Simulation summary

| compound | space group | case | observed | functional | calculated Eg [eV] |
|---|---|---|---|---|---|
| Ir2VAl | Fm-3m | - | - | r2SCAN+SOC | 0.0 |
| monoclinic Zr2Ir2Cu | C2/c, no. 15 | on the lattice of Zr2Co2Cu | - | BLYP | 0.0 |
| tetragonal CuInTe2 | I-42d, no. 122 | -2.25% uniaxial strain along [001] | unstrained CuInTe2 (I-42d): band gap = 0.95 eV | HSE | 1.0 |
| monoclinic Cu2CdSiSe2Te2 | C2, no. 5 | - | - | MS-PBEl | 0.6 |
| tetragonal PbMoF6 | I4/m, no. 87 | - | - | DFT-LDA | 0.0 |
| InYSe2 | Cccm | - | - | TASK | 0.0 |
| tetragonal CaAgAsS4 | I-4, no. 82 | - | - | r2SCANh | 2.8 |
| monoclinic Gd2Zr2O7 | C2/m, no. 12 | - | - | HSE | 5.7 |
| tetragonal Li2ZnGeSe4 | I-42m, no. 121 | on the lattice of Li2ZnGeS4 | unstrained Li2ZnGeSe4 (Pc): band gap = 2.5 eV (powder, diffuse reflectance) | HSE | 2.6 |
| KNbO3 | Pm-3m | -1% uniaxial strain along [001] | - | GGA-PBEsol | 1.5 |
| Ge | P43212 | +1% biaxial strain in the (001) plane | - | r²SCAN | 0.6 |
| cubic NiRh2S4 | Fd-3m, no. 227 | - | - | GGA-PBEsol | 0.0 |
| monoclinic ordered PdSe0.5S1.5 | P2_1, no. 4 | -2.4% biaxial strain in the (001) plane, other dimensions held | - | HSE | 0.9 |
| orthorhombic perovskite CdTiO3 | Pnma, no. 62 | - | band gap = 2.8 eV (powder, diffuse reflectance) | HSE | 3.7 |
| GeI3 | R-3 | - | - | rev-vdW-DF2 | 1.5 |
| tetragonal Pd5Au | P4/mmm, no. 123 | - | - | HSE | 0.0 |
| Fe2Pd3Pt3 | Fmmm | - | - | HISS | 0.0 |
| trigonal ordered GaTe0.5Se0.5 | P-3m1, no. 164 | at 2 GPa | GaTe0.5Se0.5 (alloy, monoclinic, C2/m): band gap = 1.8 eV (nanostructure, photoluminescence) | GW (G₀W₀@r2SCAN) | 1.2 |
| orthorhombic MgAg2SnTe4 | Aem2, no. 39 | - | - | PBE0-1/3 | 2.0 |
| tetragonal Sr3TiGeO7 | I4mm, no. 107 | on the lattice of Sr3TiSnO7 | - | HSE | 3.2 |
| orthorhombic CoNiSi4 | Pmmn, no. 59 | +3% biaxial strain in the (100) plane, other dimensions held | - | r²SCAN | 0.0 |
| monoclinic ordered Al0.5Ga0.5Se | Cm, no. 8 | on the lattice of AlGaTe2 | - | HLE17 | 0.9 |
| trigonal Au2TiF6 | P-31m, no. 162 | - | - | DD-PBE0 | 2.2 |
| orthorhombic TaMo3Ir2Co2 | Fmm2, no. 42 | - | - | HSE | 0.0 |